First-principles data

Within HSE06 hybrid DFT, Al5N2P2Sb (space group I-4m2) is found to have a computed Eg of 0.00 eV. Mo4AlGeC2 (space group P-6m2) was studied in mBEEF, where its enthalpy of formation equals -0.09 eV atom⁻¹. In2SbAs (space group P-4m2) (+1% uniaxial strain along [110]) was studied in DFT-LDA, where its volume equals 30.7 Å³/atom. Within PET-OMat-S (machine-learned potential), anti-K2NiF4-type Ca4Bi2O (+1.5% biaxial strain in the (100) plane) is found to have a strain energy of 3.313 meV atom⁻¹ and an average in-plane stress (σxx + σyy)/2 (tensile > 0) of 1.278 GPa. Within DFT (PBEsol), Mg3Sn2S3Te2 (space group R3m, rhombohedral) is found to have an electron effective mass m* of 0.27 m_e. Within BEEF-vdW, Nb2Ni7 (space group C2/m, monoclinic) is found to have a computed Eg of 0.00 eV. gray As (+2.4% biaxial strain in the (0001) plane) was studied in r²SCAN+D3(BJ), where its (0001) out-of-plane strain equals -3.251 %. A sheet of TiSn2Se6 was studied in DFT (PBEsol) (remark: doubtful: the gap is so narrow that the bands may be crossed or inverted), where its computed smallest valence-to-conduction band gap at the same k-point equals 0.537 eV. Within DFT (PBEsol), Mg6PbO8 (space group Fm-3m, cubic) is found to have a Hill-averaged Poisson ratio of 0.224, a polycrystalline longitudinal sound velocity of 6.953 km s⁻¹, a speed of sound (shear waves, polycrystal) of 4.145 km s⁻¹ and an elastic-constant Debye temperature TD of 620.5 K. TiFe3Tl2 (space group P4/mmm, tetragonal) was studied in PET-OMat-S (machine-learned potential), where its bulk modulus K equals 69 GPa. Y4Ir7Pb6 (space group Im-3m, cubic) (+1% uniaxial strain along [001], other dimensions held) was studied in r2SCAN meta-GGA, where its density of electronic states g(E) within roughly 0.4 eV on either side of the Fermi level equals 0.382 states/eV per atom, its strain energy equals 1.550 meV atom⁻¹ and its uniaxial stress (+ tensile, − compressive) equals 2.326 GPa. TiFeIr6 (space group P-6m2) was studied in WC (remark: not the ground state), where its magnetization M equals 0.26 μ_B/atom. Mn2B (space group I4/mcm, tetragonal) was studied in PET-OMAD-S (machine-learned potential), where its volume equals 8.5 Å³/atom. Measurements on it find a volume of 9.29 Å³/atom (diffraction). Lu3Fe2Co6Ni (space group R-3m, rhombohedral) (on the lattice of Y3Fe2Co6Ni) was studied in r2SCAN meta-GGA, where its density of electronic states g(E) within roughly 0.4 eV on either side of the Fermi level equals 0.812 states/eV per atom, its spin polarization around the Fermi energy equals -54.77 % and its maximum local spin moment equals 2.815 μB. Within PBEsol+SOC, Heusler FeCo2Ge (-1% biaxial strain in the (001) plane) (remark: doubtful: the average over energy may be far from the value at the Fermi level itself, and can even change the other way) is found to have a density of electronic states g(E) within roughly 0.2 eV on either side of the Fermi level of 1.092 states/eV per atom. Within TASK, ordered Cd0.4Hg0.6Te (space group I-4m2, tetragonal) is found to have an electron effective mass m* of 0.04 m_e. Within DD-RSH-CAM, NbOBr3 (space group Aem2, orthorhombic) is found to have a computed Eg of 3.95 eV. InGa6P3As4 (space group R3m) was studied in DFT (PBEsol), where its volume equals 22.3 Å³/atom. C2H4P4 (space group Cc) was studied in HSE06+D3(BJ), where its computed smallest valence-to-conduction band gap at the same k-point equals 1.941 eV. Within HSE06 hybrid DFT, Zr3Ru3Si2Ge (space group P-62c, hexagonal) is found to have a computed Eg of 0.00 eV. Within MACE-MPA-0 (machine-learned potential), Cd5BeS5Te (space group P3m1) is found to have a frequency of the lowest Γ-point optical mode (negative values denote imaginary frequencies) of 20.20 cm^-1. C6H12AgN2O8 (space group P-1, triclinic) (at 4 GPa) was studied in r²SCAN+D3(BJ) (remark: doubtful: the average over energy may be far from the value at the Fermi level itself, and can even change the other way), where its density of electronic states g(E) within roughly 0.4 eV on either side of the Fermi level equals 0.096 states/eV per atom. Within r2SCAN meta-GGA, Ba2CdOsO6 (space group Fm-3m) is found to have a magnetization M of 0.20 μ_B/atom. C12H4N4S3 (space group Pna21) (at 3 GPa) was studied in MACE-MPA-0+D3(BJ) (machine-learned potential), where its volume equals 11.1 Å³/atom. Experiment gives C12H4N4S3 (Pna21) at ambient pressure a volume of 12.41 Å³/atom (173 K, diffraction). LaCu3As2 (space group P-3m1, trigonal) (on the lattice of LaCu3P2) was studied in r2SCAN meta-GGA, where its density of electronic states g(E) within roughly 0.2 eV on either side of the Fermi level equals 0.076 states/eV per atom. Within HSE06 hybrid DFT, La5Y3Sb8 (space group R-3m, rhombohedral) (+2.25% biaxial strain in the (0001) plane, other dimensions held) is found to have a strain energy of 13.14 meV atom⁻¹ and an average in-plane stress (σxx + σyy)/2 (tensile > 0) of 2.788 GPa. Within HSEsol, BaAu4Bi4 (space group I4/m) (remark: doubtful) is found to have a density of electronic states g(E) within roughly 0.2 eV on either side of the Fermi level of 0.306 states/eV per atom. Within DFT-LDA, MnZnS2 (space group P3m1) (spins ferromagnetic) (remark: doubtful: it includes the strain energy of another functional's geometry) is found to have an enthalpy of formation of -0.51 eV atom⁻¹. SrHfS3 (space group R-3, rhombohedral) was studied in HSE12, where its strong-absorption onset (α = 10 μm⁻¹) equals 3.891 eV, its R(589 nm) equals 17.51 %, its refractive index at a wavelength of 589 nm equals 2.439, its imaginary refractive index (589 nm) equals 0.000, its refractive index at a wavelength of 193 nm equals 2.301 and its imaginary refractive index (193 nm) equals 1.081. Within PET-OMat-S (machine-learned potential), HfCo6Ge6 (space group P6/mmm, hexagonal) is found to have a volume of 13.2 Å³/atom. Within DFT (PBEsol), SrLuCuS2Se (space group Cmcm) is found to have a volume of 21.6 Å³/atom. Cs2Ag2ZrSe4 (space group P1, triclinic) was studied in PET-MAD-S 1.6+D3(BJ) (machine-learned potential), where its speed of sound (shear waves, polycrystal) equals 1.352 km s⁻¹ and its elastic-constant Debye temperature TD equals 142.4 K.